DFT results

compound  space group  system  theory  remark  result  measured
Mo4SeTe7  P3m1  -  rev-vdW-DF2  -  cell volume per atom 24.7 Å³ per atom  -
orthorhombic GdScO$_{3}$ (gadolinium scandate)  Pnma  -  DFT-PBE  -  lattice parameter along the a axis 5.783 Å; b-axis lattice constant 8.024 Å; lattice parameter c 5.516 Å; density 6.492 g/cm^3; ⟨d$_{NN}$⟩ 2.143 Å; shortest bond length from Gd to its first coordination sphere 2.270 Å  a = 5.745, b = 7.929, c = 5.481 Å (diffraction, on the paper's own axes), density = 6.638 g/cm³ (perovskite, from unit-cell volume)
Ag5CuBi2  Pmm2  -  LAK  -  calculated VBM–CBM gap 0.00 eV  -
orthorhombic NiPtMn$_{2}$  Pmmm  under biaxial strain of +0.5% in the (001) plane  DFT (LDA)  doubtful  softest optical mode frequency at q = 0 (negative if unstable) 119.1 1/cm  -
TaTiS$_{2}$Te$_{2}$  -  sheet, in-plane ε$_{xx}$ = ε$_{yy}$ = +1%  DFT (LDA)  -  density of states N(E) averaged over approximately E$_{F}$ ± 0.2 eV 0.600 states/eV per atom; strain energy per atom 1.712 meV atom⁻¹; average in-plane stress (tensile positive) 0.868 N/m  -
rhombohedral ordered HgSe$_{0.5}$Te$_{0.5}$  R3m  -  DFT-PBEsol  -  compression modulus 46 GPa  -
tetragonal PtCu$_{4}$Fe$_{5}$  P4/mmm  -  DFT-PBEsol  -  density of states N(E) averaged over approximately E$_{F}$ ± 0.2 eV 0.788 states/eV per atom; spin polarization P close to the Fermi level -57.59 %; maximum local spin moment 2.613 μB  -
tetragonal SnHfSi$_{2}$O$_{8}$  I-4m2  -  DFT-PBE  -  cell volume per atom 11.0 Å³ per atom  -
tetragonal TaBiCa$_{2}$O$_{6}$  I4/m  at 2.5 GPa  HSE06@PBE  -  calculated smallest direct gap 3.699 eV  -
trigonal ordered W$_{0.5}$Mo$_{0.5}$S$_{1.5}$Se$_{0.5}$  P3m1  under biaxial strain of +1% in the (0001) plane  PBE+D3(BJ)  -  hole effective mass (harmonic mean over directions) 0.679 mₑ; strain energy per atom 2.785 meV atom⁻¹; mean biaxial stress (tension positive) 2.668 GPa  -
orthorhombic ZrSSe  I2$_{1}$2$_{1}$2$_{1}$  -  DFT-PBE  -  calculated VBM–CBM gap 1.75 eV  ZrSSe (alloy, P-3m1): band gap = 1.32 eV (optical absorption)
trigonal MoPtSe$_{4}$  P3m1  -  rev-vdW-DF2  -  ΔH$_{f}$ -0.34 eV atom⁻¹  -